Simulation summary

Compound	Space group	Case	expt.	Theory	Remark	Calculated energy band gap [eV]
Dy3NTe3	P21/c, no. 14	-	-	HSE06 hybrid DFT	4f levels left out	1.74
Sn15GaO32	Fmmm, no. 69	-	-	B3LYP	-	0.90
Al2CuAgTe4	I-4, no. 82	spin-unpolarized	-	HSE06+D3	-	2.33
Pa3AgLi12Se16	C2, no. 5	-	-	r2SCAN meta-GGA	-	0.24
CuLa3SiS7	P63, no. 173	-	-	HSE06 hybrid DFT	-	2.65
stannite-type GaZn2CuS4	-	-	-	r2SCAN meta-GGA	-	1.73
tetragonal BiOBr	-	-	band gap = 2.64 eV (PbFCl type)	HSE06+D3	-	3.01
ErPdSb	F-43m	-	band gap = 0.28 eV (polycrystal, Arrhenius slope of high-temperature resistivity)	r2SCAN meta-GGA	4f levels left out	0.27
Mg3CaO4	Cmmm, no. 65	-	-	HSE06 hybrid DFT	-	5.81
NiLaB3O7	Cmme, no. 67	-	-	HSE06 hybrid DFT	-	5.11
In4As3N	P-43m, no. 215	-	-	HSE06 hybrid DFT	-	0.00
Ti2Te	Pnma	-	-	DFT (PBEsol)	-	0.00
CsI2	I4/mmm, no. 139	-	-	G0W0 with spin-orbit coupling	-	2.87
PtLi2Ge2	Immm, no. 71	-	-	r2SCAN meta-GGA	-	0.00
UNi2	P63/mmc	-	band gap = 0 eV (hexagonal Laves, a metal, no gap)	r2SCAN meta-GGA	-	0.00
Hf3CaN4	P63/mmc, no. 194	-	-	r2SCAN meta-GGA	-	0.00
VF3	R-3c, no. 167	-	-	HSE06 hybrid DFT	-	2.82
NbHfO4	C2/m, no. 12	-	-	G0W0 with spin-orbit coupling	-	1.76
WSm2Ba3O9	P-3m1, no. 164	-	-	DD-r2SCANH	4f levels left out	4.74
cobalt blue (Al2CoO4)	-	-	Al2CoO4 (Fd-3m): band gap = 3.9 eV (powder, nanostructure, diffuse reflectance)	HSE06 hybrid DFT	-	5.09
Tb2PbTe4	P2/m, no. 10	-	Tb2PbTe4 (phase not stated): band gap = 0.49 eV	r2SCAN+rVV10	4f levels left out	1.34
AlMg30NaO32	P4/mmm, no. 123	-	-	r2SCAN meta-GGA	-	5.62
SnTi12Pb7O32	Cm, no. 8	-	-	HSE06+D3	-	2.64
Ca2PtN2	C2/m	-	-	r2SCAN+rVV10	-	0.97
Ga2VO4	P4122	-	-	r2SCAN+U	-	0.41
Ag2CdSiTe4	I-42m	-	-	HSE06+D3	-	1.25
La7TmNb24O72	Cm	no spin	-	r2SCAN meta-GGA	4f levels left out	2.41
AlCdSbTe	R3m, no. 160	-	-	HSE06 with spin-orbit coupling	-	1.52
SrCu2Al3	Cmcm	-	-	r2SCAN+rVV10	-	0.00
Mo5Y36TeO72	P-1, no. 2	-	-	HSE06 hybrid DFT	-	3.66
delafossite InCuO2	R-3m, no. 166	-	-	DD-r2SCANH with spin-orbit coupling	-	2.26
Ga4Mn	Im-3m, no. 229	-	band gap = 0 eV (a metal, no gap)	r2SCAN meta-GGA	-	0.00